Calculated properties

When B2 ScRu (space group Pm-3m) (+1.5% uniaxial strain along [110]) is calculated with PBE, the lowest optical phonon at the zone centre (negative if imaginary) is 202.3 cm⁻¹.

We ran PW91 on an ultrathin sheet of GeBi$_2$Te$_4$ (+2% uniaxial strain along a shortest lattice vector, other dimensions held) and found that its ionization potential is 5.23 eV.

When Ba$_2$FeTaO$_6$ (space group P4/mmm) (spins ferromagnetic) is calculated with PBE, the formation energy is -2.55 eV per atom.

We ran GFN1-xTB (tight binding) on GeSi$_{11}$ (space group Cm) (+2.4% biaxial strain in the (001) plane) and found that its mean electron effective mass is 0.38 electron masses.

We ran MACE-MPA-0 (machine-learned potential) on ScPb2TaO6 (space group Pmm2) and found that its volume is 14.2 Å³ per atom.

When HfTaNiSi$_2$ (space group I$\bar{4}$m2) is calculated with PBEsol, the formation energy is -0.42 eV per atom.

We ran PET-OMAD-S (machine-learned potential) on Au$_3$Cu$_3$Sn$_5$Bi (space group P3m1) (+2.4% biaxial strain in the (0001) plane) and found that its energy relative to the unstrained cell is 9.714 meV/atom and its mean in-plane stress, positive in tension is 3.017 GPa.

When NbFeSb half-Heusler (+4.5% uniaxial strain along [001]) is calculated with PET-OMat-S (machine-learned potential), the energy relative to the unstrained cell is 28.19 meV/atom and the uniaxial stress, positive in tension is 11.11 GPa.

When layered hexagonal AlN (space group P6$_3$/mmc) is calculated with GW (G0W0 from PBE), the calculated smallest direct gap is 4.768 eV. In experiments on AlN (F-43m), the smallest direct gap is 5.93 eV (film, spectroscopic ellipsometry).

When Hg$_5$Se$_4$Te (space group I$\bar{4}$m2) (-3% uniaxial strain along [001]) is calculated with PET-OMat-S (machine-learned potential), the volume is 31.8 Å³ per atom.

When TiNiSi$_2$ (space group Pmn2$_1$) is calculated with PBE, the lattice constant a is 3.807 Å, the lattice constant b is 5.524 Å, the lattice constant c is 4.987 Å, the density is 5.154 g/cm³ and the mean distance to the nearest neighbour is 2.422 Å.

We ran PBEsol on Ta3Nb2C5 (space group Cm) and found that its formation energy is -0.24 eV per atom.

When CuPt-ordered In$_2$AsSb is calculated with PBEsol, the lattice constant a is 4.460 Å, the lattice constant c is 21.88 Å, the density is 5.633 g/cm³, the mean distance to the nearest neighbour is 2.686 Å, the shortest distance from In to its first shell of neighbours is 2.637 Å and the longest distance from In to its first shell of neighbours is 2.823 Å.

When TiCu (space group R$\bar{3}$m) is calculated with LDA (VWN), the density of states within about 0.2 eV of the Fermi level is 1.081 states/eV per atom and the mean Fermi velocity is 3.420 10⁵ m/s.

When CdIn2GeO6 (space group P-6m2) is calculated with PET-OMat-S (machine-learned potential), the volume is 13.7 Å³ per atom.

When Ge$_2$InNbO$_6$ (space group Amm2) is calculated with SevenNet-0 (machine-learned potential) (remark: without LO-TO splitting), the highest zone-center phonon frequency is 724 cm⁻¹.

We ran PBE on ilmenite-type ZnGeO$_3$ (space group R$\bar{3}$) and found that its volume is 10.3 Å³ per atom.

We ran SevenNet-l3i5 (machine-learned potential) on RbO3 (space group I4/mcm) and found that its shear modulus (Hill average) is 6.95 GPa, its Young's modulus (Hill average) is 17.85 GPa, its elastic constant C11 is 23.02 GPa, its elastic constant C12 is 6.79 GPa, its elastic constant C13 is 9.29 GPa and its elastic constant C33 is 28.25 GPa.

When SiO$_2$ (space group I4$_1$/amd) (+1.5% biaxial strain in the (100) plane) is calculated with revPBE, the calculated smallest direct gap is 5.993 eV. Experiment gives unstrained SiO2 (P42/mnm) an optical gap of 8.75 eV (single crystal, 290 K, optical absorption threshold).

When WMoO2S2 (space group P-6m2) is calculated with PBE+D3(BJ), the formation energy is -1.29 eV per atom.

When orthorhombic Ca$_2$Sn (+2.25% shear strain between [010] and [100]) is calculated with r2SCAN, the energy relative to the unstrained cell is 1.455 meV/atom and the shear stress is 0.638 GPa.

We ran r2SCAN on TaNb$_4$N$_5$ (space group Amm2) (+1.6% biaxial strain in the (001) plane) and found that its density of states within about 0.2 eV of the Fermi level is 0.055 states/eV per atom, its energy relative to the unstrained cell is 12.53 meV/atom and its mean in-plane stress, positive in tension is 11.47 GPa.

We ran GFN1-xTB (tight binding) on GaAlP$_2$ (space group Pmc2$_1$) (+2.4% uniaxial strain along [001], other dimensions held) and found that its energy relative to the unstrained cell is 5.418 meV/atom and its uniaxial stress, positive in tension is 3.232 GPa.

We ran PBEsol on HgAuAlO$_4$ (space group R3m) and found that its formation energy is -1.02 eV per atom.